1. YTaO₄ (Cmc2₁, No. 36): DFT-PBEsol (remark: doubtful) CBM effective mass 1.63 m0
2. CsKTeF6 (P312), +3.6% shear strain between [0001] and [11-20]: DD-RSH-CAM threshold energy for strong absorption (10 per micrometer) 8.531 eV, optical reflectance for 589 nm light 2.737 %, 589 nm refractive index 1.397, extinction coefficient k at 589 nm 0.000, 193 nm refractive index 1.505, extinction coefficient k at 193 nm 0.000
3. Mn₂Hf₂CSi₂ (I4/mmm, No. 139): PBEsol+SOC theoretical E_gap 0.00 eV
4. HfTi₃Se₈ (C2/m, No. 12), -0.75% biaxial strain in the (001) plane: DFT-r2SCAN maximum distance from Se to its first-shell neighbors 2.687 Å, lattice strain Δd/d0 of the (001) planes 0.499 %
5. In₂BAl₅N₈ (Cm, No. 8): DFT-r2SCAN wavenumber of the lowest-lying optical phonon at the Brillouin zone centre (negative if imaginary) -348.4 cm⁻¹, average high-frequency dielectric constant 5.039, directionally averaged long-wavelength refractive index 2.245
6. SrCaPb (Pnma, No. 62), +1.2% shear strain between [010] and [001]: DFT-r2SCAN average nearest-neighbor distance 3.303 Å, shortest Sr–X distance (X in the first shell) 3.488 Å, maximum distance from Sr to its first-shell neighbors 4.007 Å
7. SiSn (I4̄, No. 82), +1.6% biaxial strain in the (001) plane, other dimensions held: evGW@r²SCAN theoretical E_gap 0.94 eV
8. laitakarite (Bi₄Se₃) (R3̄m, No. 166), +1% biaxial strain in the (10-10) plane: HSE06+D3(BJ) volume 29.0 Å³ per atom; vs expt.: unstrained Bi4Se3 (R-3m): volume = 30.08 Å³/atom (diffraction)
9. CoTi₂Te₄ (C2/m, No. 12): DFT-r2SCAN elastic Debye temperature θD 293.8 K
10. CCl₂OS (P2₁/c, No. 14): rVV10 volume 20.9 Å³ per atom; vs expt.: volume = 22.16 Å³/atom (130 K, diffraction)
11. WMo4Si3 (I4/mcm): PET-MAD-S 1.6 (machine-learned potential) bulk modulus K 227 GPa
12. Ba₃Bi₄O₉ (R32, No. 155): DFT-PBEsol orientationally averaged effective hole mass (harmonic average) 0.474 m0
13. ZnAuSb (P6₃mc, No. 186), -1.5% biaxial strain in the (0001) plane: DFT-PBEsol lattice parameter along the a axis 4.247 Å, unit-cell parameter c 8.099 Å, density ρ 10.08 g/cm3, average nearest-neighbor distance 2.675 Å, shortest Zn–X distance (X in the first shell) 2.637 Å, maximum distance from Zn to its first-shell neighbors 2.637 Å
14. IrCo₂ (P3̄m1, No. 164), +2.4% biaxial strain in the (0001) plane: MACE-MPA-0 (machine-learned potential) strain energy 23.69 meV/atom, mean in-plane stress (negative in compression) 11.97 GPa
15. Sc₃Ti₃P₂As₃Sb (Cm, No. 8), on the lattice of Y3Sc3P2As3Sb: PBEsol+DMFT maximum PM-phase persistent d-shell moment 0.276 μ_B, largest instantaneous d-shell magnetic moment 1.625 μ_B, quasiparticle mass renormalization 1.224
16. Hf₃Pt₂NiAl₃ (P6̄2m, No. 189), +2.4% uniaxial strain along [0001], other dimensions held: AM05+SOC theoretical E_gap 0.00 eV